K2NiF4-type SRO214 was studied in HSEsol, where its θ_Debye equals 512 K. Experiment gives Sr2RuO4 (I4/mmm) a Debye temperature of 465 K (300 K, from elastic constants by resonant ultrasound spectroscopy). Within HSEsol, grossular (Al₂Ca₃Si₃O₁₂) is found to have a θ_Debye of 836 K. In experiments on it, the Debye temperature is 819 K (298 K, from elastic constants).